DFT results

formula  symmetry  system  theory  remark  result  experimental value
Y6CuAuAl4  I4/mmm  -  HSEsol  -  volume 23 Å³ per atom  -
Hf<sub>2</sub>PtS<sub>6</sub>  P-3m1  -  r2SCAN+rVV10  -  mean electron effective mass 0.59 electron masses  -
Ba<sub>3</sub>Mg<sub>2</sub>Cu<sub>2</sub>As<sub>4</sub>  P-3m1  -  optB88-vdW  doubtful: the gap is so narrow that the bands may be inverted  mean electron effective mass 0.63 electron masses  -
Ru<sub>3</sub>AgCo<sub>3</sub>  R3m  with the lattice vectors of Ru<sub>3</sub>CuCo<sub>3</sub>  PBEsol  -  computed band gap 0.0 eV  -
Y<sub>2</sub>Co<sub>6</sub>Al<sub>3</sub>B  P-6m2  -  MACE-MPA-0 (machine-learned potential)  -  formation energy -0.4 eV per atom  -
defect chalcopyrite MnGa<sub>2</sub>Se<sub>4</sub>  -  +0.5% uniaxial strain parallel to [001]  HSE06  -  computed band gap 2.5 eV  unstrained MnGa2Se4 (defective chalcopyrite, I-4): band gap 2.67 eV (single crystal, 0 K, temperature-dependent optical absorption)
Fe2Ni7  P-62m  -  PBEsol  -  formation energy 0.0 eV per atom  -
Ru2NiAgAl6  Amm2  -  HSE06  -  density of states within about 0.2 eV of the Fermi level 0.102 states/eV per atom  -
Sc<sub>4</sub>RuCo  P4/mmm  -  PBEsol+DMFT  -  largest lasting moment of a d shell in the paramagnet 0.440 μB; largest instantaneous moment of a d shell 1.452 μB; mass enhancement of the quasiparticles 1.347  -
PbMgSeTe  Pmn2<sub>1</sub>  -  PBEsol  -  hole mass (harmonic mean over directions) 0.434 m_e; shear modulus (Hill average) 18.96 GPa; Young's modulus (Hill average) 48.56 GPa; Poisson's ratio (Hill average) 0.281; longitudinal speed of sound in a polycrystal 3.172 km/s  -
C<sub>20</sub>H<sub>20</sub>F<sub>6</sub>O<sub>4</sub>PS<sub>12</sub>  P-1  pressurized to 1 GPa  r2SCAN+D3(BJ)  without LO-TO splitting  highest zone-center phonon frequency 3180 cm⁻¹  -
1T-SnSe<sub>2</sub>  -  -  r2SCAN+D3(BJ)  -  hole mass (harmonic mean over directions) 0.923 m_e  -
ZrSnSSe<sub>3</sub>  Cm  biaxially strained by +1.6% in the (100) plane, cell otherwise fixed  HSE06+D3(BJ)  -  energy relative to the unstrained cell 5.411 meV/atom; mean in-plane stress, positive in tension 2.169 GPa  -
AlGaS<sub>3</sub>  R3m  -  HSE06+D3  -  density 3.446 g/cm³; mean distance to the nearest neighbour 2.360 Å; lattice constant a 3.489 Å; lattice constant c 26.46 Å; mean distance from the Al site to its 6 nearest neighbours 2.444 Å  -
CCl<sub>3</sub>F<sub>3</sub>Si  C2/m  -  SevenNet-l3i5+D3(BJ) (machine-learned potential)  -  formation energy -1.5 eV per atom  -
Na3PuO4  Fmmm  +3.6% biaxial strain in the (001) plane  PET-OMat-S (machine-learned potential)  without LO-TO splitting  highest zone-center phonon frequency 589 cm⁻¹  -